Calculated properties

| compound | space group | case | method | remark | result | measured |
|---|---|---|---|---|---|---|
| AgYNa2I5Br | P1 | - | HSE06 hybrid DFT | doubtful | hole mass (harmonic mean over directions) 0.819 m_e | - |
| CdPbBaO2Cl2 | Cm | - | r2SCAN meta-GGA | - | electron effective mass 0.89 electron masses | - |
| CsO | Cmce | - | MACE-MPA-0 (machine-learned potential) | - | volume 28.5 Å³ per atom | CsO (Immm): volume = 26.11 Å³/atom (diffraction) |
| ZnInAlTe4 | I-4 | - | HISS+SOC | - | calculated band gap 1.94 eV | - |
| PbSn5C4Ge2 | P1 | - | r2SCAN meta-GGA | - | density 6.841 g/cm³; mean distance to the nearest neighbour 2.277 Å; lattice constant a 6.650 Å; lattice constant b 6.672 Å; lattice constant c 6.672 Å; mean distance from Pb to its 2 nearest neighbours 2.342 Å | - |
| GaAuSSe | P6_3mc | - | HSE06+D3(BJ) | - | volume 21.2 Å³ per atom | - |
| Heusler FeCo2Si | - | (001) biaxial strain, ε = +1.5% | WC | - | density of states within about 0.2 eV of the Fermi level 1.159 states/eV per atom; mean Fermi velocity 2.141 10⁵ m/s; spin polarisation near the Fermi level -67.25 %; largest spin moment on one atom 2.741 μB | unstrained FeCo2Si (L2_1 full Heusler, Fm-3m): ordered moment = 2.6 μB (for Fe, 300 K, XMCD at L2) |
| AlCoIrZr | F-43m | (001) biaxial strain, ε = +1.2% | r2SCAN meta-GGA | - | lowest optical phonon at the zone centre (negative if imaginary) 160.3 cm⁻¹ | - |